AuBe2 (Fd-3m) by r2SCAN, from the Fermi surface => mean plasma frequency 6.24 eV
La3WO6(BO3) (P6_3) by HSE06 => formation energy -3.16 eV per atom
ZrNiSn half-Heusler(100), non-spin-polarized by r2SCAN => surface energy 1.97 J/m²
Ba2GdNbO6 (I4/m) by r2SCAN => volume 15.4 Å³ per atom [experiment: volume 15.33 Å³/atom (diffraction)]
Sc2Zr3N4 (P-3m1) by r2SCAN => density 5.89 g/cm³, energy above competing phases 36 meV/atom, cohesive energy 6.77 eV/atom, states at Fermi level 0.22 per eV per atom
TbTiSi (P4/nmm) by r2SCAN => bulk modulus 93 GPa
KCa2LaF8 (I4/mmm) by r2SCAN => volume 15.1 Å³ per atom
Cd3SbI2Cl (Pm) by r2SCAN+rVV10 => formation energy -0.59 eV per atom
Cu2MgSnTe4 (I-4) by r2SCAN+rVV10 => computed band gap 0.21 eV
Ca2YbO3 (P-3m1) by Boltzmann equation in r2SCAN => share of the lattice thermal conductivity that is tunnelling between modes at 300 K by the Boltzmann equation in r2SCAN 1.92 %, mean width of the phonons, as a share of their frequency, in r2SCAN at 300 K 1.5 %
ScAlO3 (P6_3cm) by r2SCANh => computed band gap 6.16 eV
Dy2O2(CO3) (Cmcm) by r2SCAN (remark: 4f moments left out) => net magnetic moment 0.00 μB per atom
Ho3Al4 (Immm) by r2SCAN => volume 22.4 Å³ per atom
Ca3SbN (Pm-3m) by perturbation theory (r2SCAN) => electronic permittivity, as AMSET was given it 8.6
Li2Ga2SiS6 (Fdd2) by r2SCAN+rVV10 => computed band gap 3.54 eV
AgGa5S8 (P-4) by HSE06 => static dielectric constant 9.1
Cs12K3Au4 (Im-3m) by r2SCAN => volume 81.3 Å³ per atom
ScGaO3 (P6_3cm) by r2SCAN+rVV10, at 0 K, by one route => spontaneous polarisation 8.6 μC/cm²
RbV3O8 (P2_1/m) by r2SCAN+rVV10 => shear modulus 23 GPa, Young's modulus 57 GPa
YSc(BO3)2 (R-3), temperature: 300 by HSE06 => lattice thermal conductivity in its best direction at 300 K by the Boltzmann equation in HSE06 10.11 W/(m K), mean lattice thermal conductivity with one isotope of each element at 300 K by the Boltzmann equation in HSE06 9.69 W/(m K), share of the heat-carrying phonons' scattering that is by four-phonon collisions at 300 K by the Boltzmann equation in HSE06 4.7 %, free path beyond which half of the heat is carried at 300 K by the Boltzmann equation in HSE06 37.5 nm, lattice thermal conductivity along a at 300 K by the Boltzmann equation in HSE06 10.11 W/(m K), lattice thermal conductivity along b at 300 K by the Boltzmann equation in HSE06 10.11 W/(m K)
AgGa5Te8 (P-42m) by r2SCAN+rVV10 => volume 30.7 Å³ per atom
K2AsTe3 (P21/c) by Meep, on r2SCAN+rVV10 with the gap of HSE06 => wire-grid extinction ratio at 193 nm 24.4 dB, wire-grid transmittance at 193 nm 28 %
Y6IrS5 (C2/m), (131) surface by r2SCAN => surface energy 0.81 J/m²
MgBe2Se3 (Cmc2_1) by r2SCAN => density 3.89 g/cm³, energy above competing phases 33 meV/atom, cohesive energy 3.90 eV/atom
Ta4BTe8 (Pbam) by r2SCAN+rVV10, from the optical spectrum => plasma energy of the free electrons 1.90 eV
alpha-BiB3O6 (C2) by HSE06 => net magnetic moment 0.00 μB per atom
RuAsP (P2/m) by r2SCAN+rVV10 => lattice thermal conductivity in its best direction at 300 K by the Boltzmann equation in r2SCAN 36.82 W/(m K)
Zn2ScSbO6 (R3) by r2SCAN => lattice thermal conductivity in its best direction at 300 K by the Boltzmann equation in r2SCAN 4.72 W/(m K)
NiTiF6(01-12) (R-3) by r2SCAN+U => surface energy 0.43 J/m²
Ca2GeO4 (Pnma) by r2SCAN => computed band gap 4.32 eV
Sc2ZrN3 (Immm) by r2SCAN, with independent particles => film's extinction coefficient k at 365 nm 0.67, film's refractive index n at 365 nm 2.62
CsSrP (P4/nmm) by r2SCAN => density 3.56 g/cm³, energy above competing phases -63 meV/atom, cohesive energy 2.87 eV/atom